crystal	symmetry	system	measured	theory	remark	cell volume per atom [Å3/atom]
AgAuCaBa	F-43m, cubic	-	-	r²SCAN+SOC	-	29
Sr3SeTe2	C2/m	-	-	r²SCAN+SOC	-	35
fluorite CaF2	-	+1% biaxial strain in the (110) plane	unstrained CaF2 (Fm-3m): volume = 13.59 Å³/atom (diffraction)	LDA	-	13
SnPb3Se4	R-3m, rhombohedral	-	-	r2SCAN	-	29
KTlBr2	P4/mmm	-	-	r2SCAN	-	37
ZnSc2Mg2	I4/mmm, tetragonal	-	-	SCAN+rVV10	-	21
PbSrO2	P4mm, tetragonal	-	-	LDA	-	17
Al2GaInSb3As	Cm, monoclinic	-	-	r2SCAN	-	29
V2CuO6	P-1, triclinic	-	-	r2SCAN	-	12
Cd2Sn2AsSb3	C2	-1.5% uniaxial strain along [100]	-	GAM	-	36
SnPb5S5Te	P3m1, trigonal	-3% biaxial strain in the (11-20) plane	-	r²SCAN+rVV10	-	27
TaFeBa2O6	Fm-3m, cubic	-	-	PBEsol	not the ground state	13
Ti3Te	Cmcm	-	-	LDA	-	18
Au2K3CsP2	Pm, monoclinic	-	-	PBEsol	-	29
Co3SiAl2	P4/mmm, tetragonal	-	-	PBEsol	-	11
In2SeCl4	I4/mmm, tetragonal	-	-	HSE06	-	33
Al5Cu	C2/m, monoclinic	-	-	HSE12s	-	16
In2Pd	I4/mcm, tetragonal	-	-	HSE12s	-	21
Zn2PbTe3	Imm2, orthorhombic	-	-	r2SCAN	-	34
Bi3Rh4Mn4Sb	P-43m, cubic	-	-	r²SCAN+rVV10	-	20
LaYCuZn	F-43m	-	-	r2SCAN	-	24
PbHf4GeAs6	I-42m, tetragonal	-	-	vdW-DF3-opt1	-	20
VTaCSi	P-3m1, trigonal	-	-	rVV10	-	13
AlNiCo2	P4/mmm, tetragonal	-	-	HSE03	-	12
PdNiAuIn	Pmmm	-	-	HSE06	-	16
AlPt2Mg	I4/mmm, tetragonal	-	-	PBEsol	-	15
cubic perovskite MgCsCl3	-	-	-	rev-vdW-DF2	-	27
Ag2BaSiSe4	I-42m, tetragonal	-	-	HSE06	-	27
FeSi-type AlPt	-	-	-	HISS	-	14
CdBeSSe	R3m, rhombohedral	-	-	PBEsol	-	21
Te2O3F2	P-1, triclinic	-	-	r²SCAN+D4	-	14
Mg4CdSe4Te	Imm2, orthorhombic	-	-	PET-OMat-S (machine-learned potential)	-	29